Computed values

monoclinic Pb₃Ge₇C₂ (Cm, no. 8) by PBE => calculated band gap 0.00 eV
hexagonal WSeTe (P6₃mc, no. 186) by HSE06@PBE => calculated band gap 1.06 eV
rhombohedral HgPbSeTe (R3m, no. 160) by PBE (remark: doubtful: the gap is so narrow that the bands may be crossed or inverted) => calculated band gap 0.13 eV
tetragonal NaLaTi₂O₆ (I-42m, no. 121), [001] axis strained uniaxially by -2.25% by PBEsol => calculated band gap 2.06 eV
hexagonal PdIrGe (P6₃/mmc, no. 194), pressure: 8 GPa by PBEsol => calculated band gap 0.00 eV
Sb2GeO5 (Cmc21) by PBE => calculated band gap 2.24 eV
Ba4HfO6 (R-3c), +1% biaxial strain in the (0001) plane, other dimensions held by PBE0@PBE => calculated band gap 5.35 eV
orthorhombic Ga₃As₂Sb (Imm2, no. 44), +1.5% (001) biaxial strain, out-of-plane dimension fixed by PBE => calculated band gap 0.00 eV
TaVO5 (I4mm), at 4 GPa by rev-vdW-DF2 => calculated band gap 0.16 eV
monoclinic ScGa₂BP₄ (Pm, no. 6), pressure: 4 GPa by GLLB-SC => calculated band gap 1.27 eV
CsCl-type AuLi, at the lattice parameters of AuZn by PBE+D4 => calculated band gap 0.00 eV
delafossite AgTaN2 (R-3m) by TPSS => calculated band gap 0.85 eV
trigonal Sn₂PbSeTe₂ (P3m1, no. 156) by HSE06@PBE (remark: doubtful: the step to a band edge, which was taken from another method's bands, may not hold here) => calculated band gap 0.18 eV
D022-TiGa₃, +1.6% (100) biaxial strain by PBEsol => calculated band gap 0.00 eV [measured: unstrained TiGa3 (tetragonal, I4/mmm): band gap = 0 eV (a metal, no gap)]
corundum-type In₂S₃ by HSE06 => calculated band gap 1.20 eV [measured: In2S3 (β, I41/amd): band gap = 2.0 eV]
tetragonal HfZr₃O₈ (P-42m, no. 111), -3% (110) biaxial strain by r2SCAN+D3(BJ) => calculated band gap 4.54 eV
monoclinic GeSiO₄ (C2, no. 5), +4.5% (001) biaxial strain, out-of-plane dimension fixed by HSE06@PBE => calculated band gap 5.90 eV
orthorhombic HfTi₃O₈ (C222, no. 21) by r2SCAN => calculated band gap 2.68 eV
In₂Ga₂SSe₃, 2D sheet, ε_biax = +1.5% in plane by RPBE => calculated band gap 1.62 eV
AlN by HSEsol => calculated band gap 5.51 eV [measured: band gap = 6.23 eV (wurtzite, direct)]
tetragonal LiBPbO₄ (I-4, no. 82) by HSE06@PBE => calculated band gap 2.67 eV
rhombohedral InGaBi₂ (R3m, no. 160) by RPBE => calculated band gap 0.00 eV
Zr4Cr3N7 (C2/m), -3% uniaxial strain along [100] by HSE06 => calculated band gap 0.00 eV
rhombohedral Ga₃AlO₆ (R3, no. 146) by RPBE => calculated band gap 3.46 eV [measured: Al0.5Ga1.5O3 (alloy, monoclinic beta, C2/m): band gap = 5.15 eV (film, XPS energy loss onset)]
LiSbO2 (P4mm) by GW (G₀W₀@PBE) => calculated band gap 2.45 eV
ScInAl4N6 (Cm), +0.75% biaxial strain in the (010) plane by PW91 => calculated band gap 2.89 eV
tetragonal HfVO₄ (P-4m2, no. 115) by HSEsol => calculated band gap 1.10 eV
trigonal GaAl₂N₃ (P3m1, no. 156) by HSE06@PBE => calculated band gap 4.34 eV [measured: GaAl2N3 (alloy, P63mc): band gap = 4.87 eV (film, optical transmittance and reflectance)]
hexagonal NiAl₇ (P-6m2, no. 187), +2.25% (0001) biaxial strain, out-of-plane dimension fixed by BLYP => calculated band gap 0.00 eV
tetragonal NiCo₂Al₆ (P4/mmm, no. 123), pressure: 4 GPa by LDA => calculated band gap 0.00 eV
trigonal GaBPAs (P3m1, no. 156), -2.4% (0001) biaxial strain, out-of-plane dimension fixed by LDA => calculated band gap 0.00 eV
trigonal IrTe₂ by PBEsol => calculated band gap 0.00 eV [measured: IrTe2 (C2/m): band gap = 0 eV (a metal, no gap)]